Calculated properties

Compound	Space group	Case	Functional	Remark	Result	lab value
Ga$_{2}$AlPSb$_{2}$	#156	-	HISS	doubtful	theoretical bandgap energy 0.44 eV	-
NiPt3	Pmmm	-	r2SCAN+rVV10	-	theoretical bandgap energy 0.00 eV	-
Be$_{2}$Cd$_{2}$ZnHgS$_{6}$	#8	under +1.5% shear between [100] and [010]	GW (G0W0 from r2SCAN)	-	theoretical smallest valence-to-conduction band gap at the same k-point 2.507 eV	-
α-Mg$_{3}$Sb$_{2}$	-	+1.5% axial strain in the [0001] direction	r2SCAN	-	lowest ω$_{opt}$(Γ) (< 0 if imaginary) 76.45 cm-1; lattice thermal conductivity (κ$_{xx}$ + κ$_{yy}$ + κ$_{zz}$)/3 at 300 K 1.244 W/(m K); lattice thermal conductivity perpendicular to the c axis at 300 K 1.175 W/(m K); average κ$_{L}$ at 300 K (isotopically pure) 1.254 W/(m K)	Mg3Sb2 (P-3m1): thermal conductivity 1.4 W/(m K) (300 K, lattice part, p-type, approximate); unstrained Mg3Sb2 (P-3m1): thermal conductivity 1.55 W/(m K) (single crystal, in the basal plane, steady state below 300 K)
MgGeN$_{2}$	#156	-	HSEsol	-	theoretical bandgap energy 1.40 eV	MgGeN2 (Pna21): band gap 4.28 eV (film, optical transmittance)
YRhAuCd	#47	-	optB88-vdW	-	formation energy from the elements -0.60 eV/atom	-
hexagonal WSi$_{2}$	#180	-1% axial strain in the [1$\bar{1}$00] direction	optB88-vdW	doubtful: the gap is so narrow that the bands may be crossed or inverted	theoretical smallest valence-to-conduction band gap at the same k-point 0.647 eV	-
PtAg2Cu3	P2/m	-	r2SCAN	-	D$_{calc}$ 11.87 g cm⁻³; avg. NN distance r$_{NN}$ 2.577 angstrom; length of lattice vector a 4.475 angstrom; b-axis length 2.810 angstrom; lattice constant c 6.760 angstrom; β (conventional cell) 98.17 degrees	-